{"formula": "vacancy-ordered double perovskite Cs2SnCl6", "sg": "Fm-3m", "xc": "PET-OMat-S (machine-learned potential)", "average volume per atom [Å³/atom]": 34.6, "observed": "volume 30.78 Å³/atom (diffraction)"}
{"formula": "Al₂AsP", "sg": "P4̄m2", "xc": "r2SCAN meta-GGA", "average volume per atom [Å³/atom]": 21.7}
{"formula": "NaZnP", "sg": "P4/nmm", "xc": "DFT-LDA", "average volume per atom [Å³/atom]": 17.5}
{"formula": "defect chalcopyrite HgAl₂S₄", "xc": "GGA-PBEsol", "average volume per atom [Å³/atom]": 22.1, "observed": "volume 22.07 Å³/atom (diffraction)"}
{"formula": "rock-salt PbSe", "sg": "Fm-3m", "case": "+3% uniaxial strain along [001]", "xc": "SCAN", "average volume per atom [Å³/atom]": 29.8, "observed": "unstrained PbSe (Fm-3m): volume 28.71 Å³/atom (diffraction)"}
{"formula": "ScInN₂", "sg": "R3̄m", "xc": "TPSS", "average volume per atom [Å³/atom]": 12.2}
{"formula": "WC-type tantalum nitride", "case": "uniaxial strain ∥ [11̄00]: +1.5%", "xc": "PET-OMat-S (machine-learned potential)", "average volume per atom [Å³/atom]": 11.1, "observed": "unstrained TaN (P-6m2): volume 10.78 Å³/atom (diffraction)"}
{"formula": "TiWRuAl", "sg": "F4̄3m", "xc": "DFT-LDA", "average volume per atom [Å³/atom]": 14.2}